{"formula": "rock-salt ZnS", "sg": "Fm-3m", "expt.": "ZnS (P63mc): volume 19.81 Å³/atom (diffraction)", "xc": "r²SCAN", "volume [Å³ per atom]": 16}
{"formula": "Ta5W3", "sg": "Im-3m", "xc": "GGA-PBEsol", "volume [Å³ per atom]": 17}
{"formula": "Ru4IrNiAl4", "sg": "P4mm", "xc": "SevenNet-0 (machine-learned potential)", "volume [Å³ per atom]": 13}
{"formula": "Y5NiSe4", "sg": "I4/m", "xc": "r²SCAN+rVV10", "volume [Å³ per atom]": 24}
{"formula": "Mg4Ni3Cu", "sg": "C2/m", "xc": "MACE-MPA-0 (machine-learned potential)", "volume [Å³ per atom]": 15}
{"formula": "Ir2YO6", "sg": "P-31m", "xc": "GGA-PBEsol", "volume [Å³ per atom]": 12}
{"formula": "In5AsSb4", "sg": "I-4", "xc": "GGA-PBEsol", "volume [Å³ per atom]": 33}
{"formula": "Rb2PdH2", "sg": "I4/mmm", "xc": "GGA-PBEsol", "volume [Å³ per atom]": 23}
{"formula": "rock-salt MgSe", "xc": "HSE06", "volume [Å³ per atom]": 20}
{"formula": "Ti4PdCo", "sg": "P2/m", "xc": "GGA-PBEsol", "remark": "doubtful: it relaxed to a cell whose proportions differ from the given one's by over 8%", "volume [Å³ per atom]": 15}
{"formula": "CdS", "sg": "Cm", "expt.": "CdS (F-43m): volume 24.81 Å³/atom (diffraction)", "xc": "Stillinger-Weber (force field)", "volume [Å³ per atom]": 25}
{"formula": "Ba5Ca", "sg": "Amm2", "xc": "GGA-PBEsol", "volume [Å³ per atom]": 54}